According to revTPSS, rock-salt LaTe [Fm-3m] has a volume of 33 Å³ per atom. In the lab, it shows a volume of 32.91 Å³/atom (diffraction).

According to vdW-DF3-opt2, CePt [Cmcm] has a lattice constant a of 3.827 Å, a lattice constant b of 11.029 Å and a lattice constant c of 4.383 Å. In experiments on it, a = 3.884, b = 10.845, c = 4.516 Å (diffraction, on the paper's own axes).

At the HSE06 level, trigonal EuMg$_{2}$Sb$_{2}$ [P$\bar{3}$m1, trigonal] (remark: in its own antiferromagnetic order) shows a net moment of 0.0 μB per atom. Measurements on EuMg2Sb2 (P-3m1) find a saturation moment per atom of 1.4 μB (trigonal CaAl2Si2-type, single crystal, in a saturating field, 1.8 K, isothermal magnetization up to 5.5 T).

According to G₀W₀@HSE06, monoclinic CsBiGeS$_{4}$ [P2$_{1}$/c, monoclinic] (r2SCAN+rVV10 optimized structure) has a calculated least direct gap of 3.26 eV.

According to B3LYP, ThMn12-type TiBe$_{12}$ has a lattice constant a of 7.313 Å and a lattice constant c of 4.125 Å. As measured, it has a = 7.35 Å (Mn12Th type).

At the RPBE level, xenotime TmPO$_{4}$ shows a lattice constant a of 6.978 Å and a lattice constant c of 6.023 Å. Measurements on it find a = 6.848, c = 5.994 Å (zircon).

At the RPBE level, KYbSiS4 [P21] shows an energy of formation of -1.2 eV per atom.

According to r2SCAN0, Cs2AgBiCl6 double perovskite [Fm-3m] has an elastic constant C33 of 46.0 GPa, an elastic constant C44 of 8.6 GPa and an elastic constant C66 of 8.6 GPa. When it is measured, the C44 is 8.6 GPa (give or take 1, at 293 K, by Brillouin light scattering, on a single crystal).

According to r2SCAN+rVV10, CrB-type ScSi [Cmcm] has a volume of 18 Å³ per atom.

At the PBEsol level, baddeleyite-type HfO$_{2}$ shows a lattice constant a of 5.096 Å, a lattice constant b of 5.177 Å, a lattice constant c of 5.270 Å and a cell angle β of 99.62 degrees. When it is measured, a = 5.117, b = 5.175, c = 5.291 Å (on the paper's own axes).

At the LAK level, orthorhombic LaGaO3 [Pnma] shows a volume of 12 Å³ per atom. Experiment gives it a volume of 11.78 Å³/atom (diffraction).

According to MS2, tetragonal Pb$_{2}$MnO$_{4}$ [P$\bar{4}$2$_{1}$c, tetragonal] (remark: in its own antiferromagnetic order) has a net moment of 0.0 μB per atom.

At the rVV10 level, monoclinic Cu$_{2}$SnS$_{3}$ [Cc, monoclinic] shows a lattice constant a of 6.744 Å, a lattice constant b of 11.680 Å, a lattice constant c of 6.775 Å and a cell angle β of 109.69 degrees. Experimentally, it has a = 6.653, b = 11.537, c = 6.665 Å (single crystal, single-crystal X-ray diffraction, on the paper's own axes).

At the HSE06+D3 level, tetragonal LiYF$_{4}$ [I4$_{1}$/a, tetragonal] shows an energy of formation of -4.0 eV per atom.

At the HSE06 level, chalcopyrite ZnSiP2 [I-42d] shows an energy of formation of -0.4 eV per atom. Experimentally, it has a formation enthalpy of -123.9 kJ/mol.

According to r2SCANh, Heusler Rh$_{2}$MnSn has a lattice constant a of 6.247 Å. When it is measured, a = 6.252 Å (L21, 298 K).